First-principles data

chalcopyrite CuGaS2 (I-42d) by GGA-PBEsol => cell volume per atom 18.3 Å³ per atom [experiment: volume = 18.75 Å³/atom (diffraction)]
SrTaN2 (R-3m) by r2SCAN meta-GGA => cell volume per atom 13.2 Å³ per atom